Benchmark for AlB2-type VB2 (P6/mmm)

Formation energy
- calculated, HSE06: -0.811 eV/atom
- calculated, LAK: -0.754 eV/atom
- calculated, PET-OMATPES (a learned potential that was trained on r²SCAN), at its own relaxed structure and not DFT's: -0.774 eV/atom
- calculated, PBE: -0.744 eV/atom
- calculated, PBEsol: -0.798 eV/atom
- calculated, optB86b-vdW: -0.756 eV/atom
- calculated, MS2: -0.708 eV/atom
- calculated, TM: -0.821 eV/atom
- calculated, AM05: -0.816 eV/atom
- calculated, vdW-DF-cx: -0.784 eV/atom
- calculated, PET-MAD-S 1.6 (machine-learned potential): -0.802 eV/atom
- calculated, MACE-MPA-0 (a learned potential that was trained on PBE), at its own relaxed structure and not DFT's: -0.743 eV/atom
- calculated, LDA: -0.808 eV/atom
- calculated, PET-OMat (a learned potential that was trained on PBE), at its own relaxed structure and not DFT's: -0.731 eV/atom
- lab: -203.67 kJ/mol, or -0.70363 eV/atom (formation enthalpy, 298 K)
- lab: -203.9 kJ/mol, or -0.7044 eV/atom (formation enthalpy, hexagonal)
- lab: -212 kJ/mol, or -0.733 eV per atom (formation enthalpy, at 298 K, by solute-solvent drop calorimetry)
- lab: -203.76 kJ/mol, or -0.70394 eV/atom (formation enthalpy, 298 K)

Volume
- calculated, PBE: 7.85 Å³/atom
- calculated, SG4: 7.668 Å³/atom
- calculated, PBE0: 7.6 Å³/atom
- calculated, LDA: 7.51 Å³/atom
- calculated, revPBE+D3: 7.46 Å³/atom
- calculated, revPBE: 7.94 Å³/atom
- calculated, HSE12s: 7.544 Å³/atom
- calculated, r2SCAN: 7.753 Å³/atom
- calculated, HSE06: 7.617 Å³/atom
- calculated, BLYP: 8.101 Å³/atom
- calculated, BEEF-vdW: 7.837 Å³/atom
- calculated, optB86b-vdW: 7.8 Å³/atom
- calculated, PBEsol: 7.665 Å³/atom
- calculated, PET-MAD-S 1.6 (machine-learned potential): 7.719 Å³/atom
- lab: 7.93 Å³/atom (295 K, diffraction)

Lattice constant a
- calculated, rVV10: 2.997 Å
- calculated, PBEsol: 2.981 Å
- calculated, PBE0: 2.975 Å
- calculated, B3LYP: 2.985 Å
- calculated, r2SCAN: 2.986 Å
- calculated, AM05: 2.98 Å
- calculated, optB86b-vdW: 2.991 Å
- calculated, HSE06: 2.976 Å
- calculated, r²SCAN+D3: 2.973 Å
- calculated, LDA: 2.958 Å
- calculated, rev-vdW-DF2: 2.989 Å
- calculated, HSE06+D3: 2.945 Å
- calculated, PBE: 2.996 Å
- calculated, vdW-DF-cx: 2.991 Å
- lab: 3.006 Å
- lab: 3.001 Å (AlB2 type)
- lab: 3 Å (C32)
- lab: 2.998 Å